Calculated properties

Within PET-MAD-S 1.6 (machine-learned potential), TaW5 (P2/m, monoclinic) is found to have a ΔEf of -0.04 eV/atom.
Ga3NP2 (P3m1, trigonal) was studied in PBE, where its ΔEf equals -0.19 eV/atom.
Within LDA, Fe2Co2Pd (I4mm, tetragonal) (+2.25% biaxial strain in the (100) plane, other dimensions held) is found to have an electronic density of states near the Fermi level (within about 0.2 eV) of 0.805 states/eV per atom, a spin polarisation in the vicinity of the Fermi level of -43.47 %, a largest on-site spin moment of 2.695 μ_B, an E_strain of 16.90 meV atom⁻¹ and a mean in-plane stress (negative in compression) of 10.29 GPa.
Within BLYP, Ba2BiTaO6 (R-3) is found to have a V/N of 16.9 Å3/atom.
Within SevenNet-l3i5 (machine-learned potential), Zn2HfSnO6 (R3) (-1.5% uniaxial strain along [0001]) is found to have an E_strain of 1.379 meV atom⁻¹ and an applied uniaxial stress (σ > 0 for tension) of -2.468 GPa.
InAlO3 (R3c, rhombohedral) (on the lattice of BiAlO3) was studied in AM05, where its hole eff. mass (directional harmonic avg.) equals 2.773 m₀.
In the lab, TiO2 (I41/amd) shows a volume of 11.37 Å³/atom (298 K, diffraction). Within MACE-MPA-0 (machine-learned potential), titania (anatase) is found to have a V/N of 11.8 Å3/atom.
Within HSE06, HfSSe (P3m1, trigonal) (+3.6% shear strain between [11-20] and [1-100]) is found to have a theoretical bandgap of 0.65 eV.
tetragonal PTO (-1.5% uniaxial strain along [100]) was studied in PBE, where its E_strain equals 1.187 meV atom⁻¹ and its applied uniaxial stress (σ > 0 for tension) equals -1.761 GPa.
BaAl2 (Fd-3m, cubic) was studied in MACE-MPA-0 (machine-learned potential), where its isotropic aggregate VP equals 4.261 km s⁻¹, its shear sound speed (polycrystalline) equals 2.728 km s⁻¹ and its elastic Debye temperature θD equals 301.8 K.
HfPtS2Se2 (Pm, monoclinic) was studied in PBEsol, where its theoretical smallest direct gap equals 0.665 eV.
Within MS2, InGa2Bi3 (P3m1) (remark: doubtful: it includes the strain energy of another functional's geometry) is found to have a ΔEf of 0.07 eV/atom.